Crystal	Symmetry	System	measured	Theory	Remark	Result
wurtzite zinc oxide	P63mc	-2% biaxial strain in the (10-10) plane	-	PET-OMAD-S (machine-learned potential)	-	lowest optical phonon at the zone centre (negative if imaginary) 80.87 cm⁻¹
AlNi2Fe2	R-3m	-	-	PBEsol	-	volume 11 Å³ per atom
ordered Mg0.25Zn0.75S0.5Te0.5	Amm2	-	-	mBJ	-	computed band gap 2.2 eV
WS2	P63/mmc	on the lattice of WSe2	unstrained WS2 (P63/mmc): smallest direct gap 2.0 eV (300 K, A exciton transition energy, exciton binding not added)	HSE06	-	computed smallest direct gap 1.741 eV
scheelite-type PbWO4	I41/a	started as I41/a	volume 14.91 Å³/atom (diffraction)	MS-B86bl	-	volume 16 Å³ per atom
ZnCuTi4	P4/mmm	-	-	r2SCAN	-	volume 16 Å³ per atom
γ′-trinickel aluminide	Pm-3m	+1.6% biaxial strain in the (001) plane	unstrained Ni3Al (cubic Cu3Au type (L1_2), Pm-3m): ordered moment 0.075 μB (for Ni, magnetisation)	LDA	doubtful: the smearing may have much effect on the result	density of states within about 0.2 eV of the Fermi level 1.166 states/eV per atom; mean Fermi velocity 2.106 10⁵ m/s; largest spin moment on one atom 0.000 μB
Sr2HfS4	Pbam	-0.5% uniaxial strain along [010]	-	GW (G₀W₀@HSE06)	-	computed band gap 2.9 eV